Calculated properties

* Ga₅C₃N (space group No. 186), at the lattice parameters of Al₅C₃N: PET-MAD-S 1.6+D3(BJ) (machine-learned potential) bulk modulus 221 GPa
* Pb₂HfBaO₆ (space group No. 99): r2SCAN heat of formation -2.37 eV per atom
* Y2CrAlO6 (space group P4/mmm): r2SCAN+rVV10 (remark: not the ground state) magnetic moment per atom 0.30 μB per atom
* C₂H₂N₄O₁₂ (space group No. 14), (010) biaxial strain, ε = -2.4%: rVV10 mean atomic volume 10.9 Å3/atom [measured: unstrained C2H2N4O12 (P21/c): volume = 11.43 Å³/atom (173 K, diffraction)]
* AlHg₂RbTe₄ (space group No. 23): LDA heat of formation -0.42 eV per atom
* BiLuC₃N₆ (space group No. 146): PBEsol electron effective mass m* 1.16 mₑ
* Ga5AlN2As4 (space group Cm), -1.5% uniaxial strain along [001]: PBEsol strain energy E_s 1.968 meV atom⁻¹, axial stress under uniaxial loading (tensile positive) -2.157 GPa
* cubic PbCsCl₃ (space group No. 221): PBEsol mean atomic volume 35.6 Å3/atom [measured: volume = 35.22 Å³/atom (diffraction)]
* InScSi₂O₇ (space group No. 74), (001) biaxial strain, ε = -2%: r2SCAN a-axis length 6.453 angstrom, b 6.556 angstrom, c-axis lattice parameter 9.474 angstrom, ρ_calc 5.435 g/cm^3, mean NN distance 1.834 angstrom, minimum distance from Si to its nearest neighbors 1.748 angstrom
* Sr2RhFeSi2 (space group P-4m2): PBEsol mean atomic volume 23.0 Å3/atom
* Pd₈TeSe (space group No. 5), (001) biaxial strain, ε = -1%: HSE03 calculated E_g 0.00 eV
* InPd₂Hf (space group No. 123), (001) biaxial strain, ε = +0.8%: HSEsol+SOC mean atomic volume 17.7 Å3/atom
* K5AgO2Po (space group P4/mmm): WC heat of formation -1.08 eV per atom
* TaBiO₄ (space group No. 115): mBJ harmonic mean of the directional hole effective masses 0.981 mₑ
* Cr2Br7Cl (space group Cm): PBEsol magnetic moment per atom 0.40 μB per atom
* NiPt₅As (space group No. 123): r2SCAN heat of formation -0.14 eV per atom
* K2LiAg3V2O8 (space group P-4): r2SCAN electron effective mass m* 0.96 mₑ
* In₃Pd₄Sb (space group No. 65): PET-OMat-S (machine-learned potential) lowest q = 0 optical phonon frequency ν_opt (minus sign if imaginary) -80.15 cm⁻¹
* HgPb₂S₂Te (space group No. 119): r2SCAN heat of formation -0.29 eV per atom
* TaLaO₄ (space group No. 61), ε_biax = +2.4% in the (001) plane, all other strains zero: MS1 calculated minimum direct band gap 3.330 eV
* β-MoMgO₄, (001) biaxial strain, ε = -1.5%: HSE06 calculated E_g 5.30 eV [measured: MoMgO4 (C2/m): optical gap = 4.97 eV (the energy at which the edge's Urbach tails converge, from 100 to 500 K, by optical absorption, on a single crystal)]
* CsS₃ (space group No. 2): EV93 harmonic mean of the directional hole effective masses 2.312 mₑ
* SnCuAg₂ (space group No. 225): PBEsol mean atomic volume 17.0 Å3/atom
* GaZnTiMg (space group No. 47): HSE06 (remark: doubtful: it includes the strain energy of another functional's geometry) heat of formation -0.26 eV per atom